DFT results

r2SCAN+U gives franklinite (zinc ferrite) a field gradient Vzz (O) of 2.87 ×10²¹ V/m², a field gradient's asymmetry (O) of 0.01, a quadrupole coupling size (O) of 1.77 MHz and a highest NQR line (O) of 0.532 MHz.

r2SCAN+rVV10 predicts that 2H-molybdenum disulfide (P6$_{3}$/mmc) has a field gradient Vzz (Mo) of -7.77 ×10²¹ V/m², a field gradient's asymmetry (Mo) of 0.00, a quadrupole coupling size (Mo) of 4.13 MHz, a highest NQR line (Mo) of 1.24 MHz, a field gradient Vzz (S) of -5.61 ×10²¹ V/m² and a field gradient's asymmetry (S) of 0.00. Experimentally, MoS2 (P63/mmc) has a field gradient asymmetry of 0.01 (for Mo, by magic-angle-spinning NMR, on a powder) and a quadrupole coupling of 3.61 MHz (for Mo, for ⁹⁵Mo, by magic-angle-spinning NMR, on a powder).